Crystal	Space group	Functional	Cell volume per atom [A^3/atom]	measured
Zn2BeSe3	Cc	r2SCAN+rVV10	21	-
ZrMo2O7	P-1	r2SCAN+rVV10	12	-
In2WO5	P21, monoclinic	DFT-r2SCAN	13	-
Cd3ZnSe4	P-43m, cubic	r2SCAN+rVV10	27	-
WMn2B2	Cmmm	DFT-r2SCAN	10	-
lithiomarsturite (LiCa2Mn2Si5O14(OH))	-	r2SCAN+U	11	volume = 11.24 Å³/atom (293 K, diffraction)
Ba3Ni2O5	P4/mmm, tetragonal	r2SCAN+U	19	-
ZrCoNi2P	Pmma, orthorhombic	r2SCAN+rVV10	13	-
MgGaAt5	C2/m, monoclinic	r2SCAN+rVV10	44	-
ZnScN	Pmma, orthorhombic	DFT-r2SCAN	12	-
La2NiInO6	P21/m, monoclinic	r2SCAN+U	13	-
Pd3C2	C2/m, monoclinic	DFT-r2SCAN	13	-